K2H2P2O6·H2O (P21/c): calculated and measured properties

### Volume
| source | value | notes |
|---|---|---|
| r2SCAN | 13.16 Å³/atom | calculated |
| experiment | 13.05 Å³/atom | 100 K, diffraction |